First-principles data

1. HgTe in F-43m: DFT (LDA) cell volume per atom 33.2 Å³/atom; vs expt.: volume = 34.01 Å³/atom (diffraction)
2. TiHfLaLiO6 in F-43m, under 2.5 GPa pressure: DFT-r2SCAN electron effective mass 0.66 m₀